Calculated properties

tetragonal molybdenum(IV) oxide, shear strain of +2.4% between the [110] and [001] directions
functional: DFT-PBEsol
remark: without LO-TO splitting
highest optical phonon frequency at Γ: 619 cm⁻¹
experimental value: MoO2 (monoclinic, P21/c): highest zone-centre phonon = 740 cm⁻¹ (film, Raman spectroscopy)

In5Sb3Te3 [Pmm2]
functional: DFT-PBEsol
B_0: 27 GPa